{"formula": "GaAl3N4", "sg": "Pm", "xc": "HSE06@PBE", "calculated minimum direct band gap [eV]": 4.902, "expt.": "Al0.75Ga0.25N (alloy, wurtzite, P63mc): band gap 5.25 eV (film, 300 K, deep-UV photoluminescence)"}
{"formula": "CsPbIBr2", "sg": "P4/mmm", "xc": "DFT (PBEsol)", "calculated minimum direct band gap [eV]": 1.244}
{"formula": "trigonal InGa2BN4", "sg": "#156", "xc": "HSEsol", "calculated minimum direct band gap [eV]": 2.007}
{"formula": "monoclinic Ge4ScBi3Te10", "sg": "#6", "case": "biaxially strained by -0.75% in the (001) plane", "xc": "DFT-LDA", "calculated minimum direct band gap [eV]": 0.404}
{"formula": "In2SeS", "case": "ultrathin sheet, biaxial in-plane strain ε = -1.5%", "xc": "DFT (PBEsol)", "calculated minimum direct band gap [eV]": 2.109}
{"formula": "trigonal GaAl2N3", "sg": "#156", "case": "ε_biax = +1% in the (0001) plane, all other strains zero", "xc": "PBE0@PBE", "calculated minimum direct band gap [eV]": 4.847, "expt.": "GaAl2N3 (alloy, P63mc): band gap 4.87 eV (film, optical transmittance and reflectance)"}
{"formula": "orthorhombic KLaTi2O6", "sg": "#25", "case": "in the KLaHf2O6 lattice", "xc": "r2SCAN meta-GGA", "calculated minimum direct band gap [eV]": 2.787}
{"formula": "trigonal CdMgS2", "sg": "#156", "xc": "PBE0@PBE", "calculated minimum direct band gap [eV]": 3.561}
{"formula": "tetragonal ZrSi5N8", "sg": "#82", "case": "biaxially strained by -1.5% in the (001) plane", "xc": "HSE06@PBE", "calculated minimum direct band gap [eV]": 4.851}
{"formula": "tetragonal AgGaTe2", "sg": "#122", "xc": "PBE0@PBE", "calculated minimum direct band gap [eV]": 1.765, "expt.": "band gap 1.32 eV (chalcopyrite, 300 K)"}
{"formula": "In2AlPAs2", "sg": "Imm2", "xc": "DFT (PBEsol)", "calculated minimum direct band gap [eV]": 0.556}
{"formula": "trigonal CaTiMoO6", "sg": "#149", "case": "+2% uniaxial deformation along [0001]", "xc": "B3LYP", "calculated minimum direct band gap [eV]": 4.500}
{"formula": "4H-ZnS", "case": "biaxially strained by -0.8% in the (10-10) plane", "xc": "DFT-LDA", "calculated minimum direct band gap [eV]": 2.447, "expt.": "unstrained ZnS (4H, P63mc): band gap 3.85 eV"}
{"formula": "monoclinic In4AlAs5", "sg": "#8", "case": "+3% uniaxial deformation along [010]", "xc": "DFT (PBEsol)", "remark": "doubtful: the gap is so narrow that the bands may be crossed or inverted", "calculated minimum direct band gap [eV]": 0.031}
{"formula": "Pt3HgO6", "sg": "Cmmm", "xc": "r2SCAN meta-GGA", "calculated minimum direct band gap [eV]": 0.330}
{"formula": "Sn2SO", "case": "ultrathin sheet, biaxial in-plane strain ε = -1%", "xc": "DFT (PBEsol)", "calculated minimum direct band gap [eV]": 1.482}
{"formula": "rhombohedral In2PCl", "sg": "#160", "xc": "r2SCAN+D3(BJ)", "calculated minimum direct band gap [eV]": 1.445}
{"formula": "PbCd5SeTe5", "sg": "P3m1", "xc": "MS2", "calculated minimum direct band gap [eV]": 0.686}
{"formula": "tetragonal CsRbClI", "sg": "#99", "xc": "GW (G₀W₀@LDA)", "calculated minimum direct band gap [eV]": 6.356}
{"formula": "orthorhombic HfWO5", "sg": "#25", "xc": "DFT-LDA", "calculated minimum direct band gap [eV]": 0.237}
{"formula": "α-GeTe", "sg": "#160", "xc": "GW (G₀W₀@PBE)", "calculated minimum direct band gap [eV]": 0.509}
{"formula": "BiSeBr", "sg": "Pnma", "xc": "HSE06@PBE", "calculated minimum direct band gap [eV]": 2.254, "expt.": "BiSeBr (Pnma): smallest direct gap 1.54 eV (film, room-temperature photoluminescence peak)"}
{"formula": "InGaAl2As3Sb", "sg": "P21", "case": "at 4.5 GPa", "xc": "PW91", "calculated minimum direct band gap [eV]": 0.861}
{"formula": "rhombohedral CuAlSSe", "sg": "#160", "case": "ε_biax = -2.25% in the (11-20) plane, all other strains zero", "xc": "DFT (PBE)", "remark": "doubtful: the gap is so narrow that the bands may be crossed or inverted", "calculated minimum direct band gap [eV]": 0.154}